| crystal | symmetry | system | method | remark | result | expt. |
|---|---|---|---|---|---|---|
| B4N3P | No. 187 | - | GFN1-xTB (tight binding) | doubtful: it relaxed to a cell whose proportions differ from the given one's by over 8% | shear modulus (VRH average) 45.90 GPa; Young's modulus (Voigt–Reuss–Hill average) 121.8 GPa; elastic stiffness coefficient c11 599.1 GPa; elastic stiffness coefficient c12 335.9 GPa; elastic stiffness coefficient c13 8.43 GPa; elastic stiffness coefficient c33 20.30 GPa | - |
| AlIn4GaSe6 | - | 2D form | r2SCAN+D4 | doubtful | valence band maximum below the vacuum level 6.10 eV | - |
| AlSb | No. 216 | -1% uniaxial strain parallel to [111] | PBE+D3(BJ) | doubtful: the k-points may have missed a band edge, or a crossing of bands | electron band mass 0.34 m0 | unstrained AlSb (F-43m): electron mass = 0.3 m_e (optical) |
| Zn2GeP2Br2 | No. 5 | - | PBEsol | doubtful: it includes the strain energy of another functional's geometry | ΔEf -0.23 eV atom⁻¹ | - |
| ordered Ge0.5Si1.5C3 | No. 160 | - | rev-vdW-DF2 | - | ΔEf 0.68 eV atom⁻¹ | - |
| HfSnO4 | Cmmm | -0.5% uniaxial strain along [001] | PBE | - | E(ε) − E(0) 0.356 meV atom⁻¹; uniaxial tensile stress (negative in compression) -1.682 GPa | - |
| SnZnTe2 | No. 123 | - | PBEsol | doubtful: it includes the strain energy of another functional's geometry | ΔEf 0.09 eV atom⁻¹ | - |
| tetragonal Ag2HgI4 | - | (001) in-plane biaxial strain of +2.4% | PBEsol | - | calculated direct gap Eg,dir 1.093 eV | Ag2HgI4 (I-4): band gap = 2.45 eV (nanostructure, diffuse reflectance) |